Calculated properties

HSE06+D3 predicts that Ca$_2$S$_3$Sb$_2$Te$_2$ [P$\bar{3}$m1, trigonal] has a calculated E$_g$^dir of 1.27 eV, a mass density of 4.90 g cm⁻³ and a decomposition energy ΔE$_d$ (compound minus competing phases) of 41 meV atom⁻¹.
DFT (r2SCAN) predicts that Ba$_4$Bi$_3$CdO$_{12}$ [R$\bar{3}$c, rhombohedral] has a formation energy of -1.98 eV atom⁻¹.
DFT (r2SCAN) predicts that NiRuBe2 [Fm-3m] has a modulus of rigidity of 109 GPa and a Young's modulus (Y) of 281 GPa.
hybrid DFT (HSE06) predicts that Na5Tb4Si4O16F [I-4] (remark: 4f levels left out) has a calculated band gap of 6.62 eV.
DFT (r2SCAN) predicts that Ga$_2$LiNi [Fm$\bar{3}$m, cubic] has a modulus of rigidity of 56 GPa and a Young's modulus (Y) of 143 GPa.
DFT (r2SCAN) gives AlO$_5$TiY [C2/c, monoclinic] a mass density of 4.34 g cm⁻³, a decomposition energy ΔE$_d$ (compound minus competing phases) of 71 meV atom⁻¹ and a cohesive energy per atom of 6.81 eV atom⁻¹.
Boltzmann equation in PET-MAD, on a structure that the potential relaxed and DFT didn't gives gallium monoxide (GaO) [Cmc2$_1$, orthorhombic] (temperature: 300) a coherence fraction κ$_C$/κ$_L$ at 300 K (MLIP, BTE) of 1.03 %, a Γ$_{4ph}$/Γ$_{total}$ of heat-carrying modes (300 K, BTE, ML potential) of 12.3 %, a Λ at κ$_{cum}$/κ$_L$ = 0.5 (MLP-based phonon BTE, 300 K) of 69.1 nm, a lattice thermal conductivity κ$_a$ at 300 K (Boltzmann transport, ML potential) of 12.41 W/m·K, a κ$_{ph}$,b (300 K, MLIP + BTE) of 18.95 W/m·K and a lattice contribution to the c-axis thermal conductivity at 300 K from Boltzmann transport theory with a machine learning potential (MLP) of 19.38 W/m·K.
r2SCAN0 gives Al$_2$Cs$_4$O$_6$ [C2/m, monoclinic] a clamped-ion dielectric permittivity ε(∞) of 2.68, a frequency of the lowest Γ-point optical mode of -10 1/cm and a highest zone-centre phonon wavenumber with the longitudinal-optical (LO) correction of 949 1/cm.
DFT (r2SCAN) predicts that MnTiS2 [P-6m2] has a bulk modulus of 97 GPa.
DFT (r2SCAN) gives AlGe$_5$Ni$_3$Zn [Immm, orthorhombic] a net magnetic moment μ of 0.00 μB/atom.
DFT-PBEsol predicts that the (10$\bar{1}$7) face of CNb$_2$Rh [R$\bar{3}$m, rhombohedral] has a work function φ of 4.00 eV.
r2SCAN+rVV10 gives Bi$_2$SnTe$_4$ [R$\bar{3}$m, rhombohedral] a wavenumber of the softest optical phonon of 30 1/cm and a highest zone-centre phonon wavenumber with the longitudinal-optical (LO) correction of 143 1/cm.
DFT (r2SCAN) predicts that LiTiAl2 [I4/mmm] has a mean atomic volume of 15.9 Å^3/atom.
r2SCAN+rVV10 gives Hg2TeF5 [P41212] a formation energy of -1.76 eV atom⁻¹.
DFT (r2SCAN) gives Ge15Si [F-43m] a formation energy of 0.00 eV atom⁻¹.
DFT (r2SCAN) gives L12 Ni3Pt [Pm-3m] a mean atomic volume of 11.9 Å^3/atom.
a model fitted to full electron-phonon transport (PBEsol, on bands fitted to HSE06's, with spin-orbit coupling) gives ordered In$_{0.5}$Al$_{0.5}$Te [P6$_3$mc, hexagonal] (carriers: holes) a highest direction-averaged hole power factor (PF), modeled by a fit to full matrix elements of 7.9 μW/(cm K²).
linear response in r2SCAN gives Ca$_2$InMg$_3$ [R$\bar{3}$m, rhombohedral] an electron-phonon coupling parameter λ$_{el}$-ph of 0.31.
DFT (r2SCAN) gives Zn2W3O8 [P63mc] (temperature: 300) a r2SCAN-BTE phonon thermal conductivity at 300 K, maximised over all directions of 14.34 W/m·K, a lattice contribution to the thermal conductivity at 300 K (directional average, single isotope per element, r2SCAN + BTE) of 12.04 W/m·K, a four-phonon contribution to the total scattering rate of heat-carrying phonons at 300 K (BTE, r2SCAN) of 5.0 %, a Λ$_{50}$ at 300 K (phonon BTE, r2SCAN) of 85.9 nm, a lattice thermal conductivity along the a axis at 300 K from the Boltzmann transport equation with r2SCAN of 14.34 W/m·K and a κ$_{ph}$(300 K) parallel to b from the Peierls–Boltzmann equation at the r²SCAN level of 14.34 W/m·K.
r2SCANh gives O$_{13}$Ta$_2$Ti$_4$ [C2/c, monoclinic] (remark: without LO-TO splitting) a top zone-centre optical mode of 979 1/cm.
DFT (r2SCAN) gives chalcopyrite copper aluminum ditelluride a mean atomic volume of 27.4 Å^3/atom.
DFT (r2SCAN) predicts that FeCo2Ni [P4/mmm] has a mass density of 8.83 g cm⁻³, a decomposition energy ΔE$_d$ (compound minus competing phases) of 67 meV atom⁻¹, a cohesive energy per atom of 4.73 eV atom⁻¹ and a density of states at the Fermi energy of 0.71 per eV per atom.
DFT (r2SCAN) predicts that Ba$_6$In$_2$Ni [P2$_1$/c, monoclinic] has a net magnetic moment μ of 0.22 μB/atom.
AMSET without the carriers' screening of phonons (r2SCAN's bands fitted to HSE06's, with spin-orbit coupling) predicts that copper tantalum telluride (Cu$_3$TaTe$_4$) [P$\bar{4}$3m, cubic] (temperature: 600, bands: hse06, carriers: holes, doping: 19) has a p-type Seebeck coefficient S (10¹⁹ cm⁻³, 600 K, AMSET) of 365 μV K⁻¹.
hybrid DFT (HSE06) gives Al$_2$HgSb$_4$Si [I$\bar{4}$, tetragonal] a calculated E$_g$^dir of 0.74 eV.
DFT (r2SCAN) predicts that NiRh$_2$Y$_3$ [P$\bar{3}$m1, trigonal] has a ρ$_{0λ}$ of 11.7 10⁻¹⁶ Ω m², a minimum ρλ over the transport axes of 11.6 10⁻¹⁶ Ω m², a resistivity–mean free path product along the least favorable axis of 11.8 10⁻¹⁶ Ω m² and a transport spin polarisation P$_t$ (negative for minority spin) of 0.00 %.
DFT (r2SCAN) gives Fe$_5$Te$_4$ [P4mm, tetragonal] a mean atomic volume of 22.8 Å^3/atom.
DFT (r2SCAN) gives HfN$_4$Ta$_3$ [P$\bar{6}$m2, hexagonal] (remark: the magnetic order is undecided) a net magnetic moment μ of 0.03 μB/atom.
In experiments on HfO2 (P21/c), the shear modulus is 109.2 GPa (powder, sonic resonance at room temperature). In experiments on HfO2 (monoclinic, P21/c), the Young's modulus is 240 GPa (298 K). DFT (r2SCAN) gives cotunnite hafnium oxide [Pnma, orthorhombic] a modulus of rigidity of 104 GPa and a Young's modulus (Y) of 275 GPa.
r2SCAN with the gap of HSE06, with independent particles gives GeMgNa$_2$Te$_4$ [I$\bar{4}$, tetragonal] a k$_{film}$(248 nm) of 1.73 and a Re(ñ) of the film at 248 nm of 2.77.
phonons alone in PBEsol, with the spins held in order, at 300 K predicts that Co$_2$Fe$_3$ [I4/mmm, tetragonal] has a phonon-limited electrical resistivity at 300 K of 2.44 uOhm cm and a phonon-limited electron MFP at 300 K of 61.8 nm.
hybrid DFT (HSE06) predicts that Ga$_2$Ge$_7$Ni$_2$V$_2$ [Imm2, orthorhombic] has a formation energy of -0.06 eV atom⁻¹.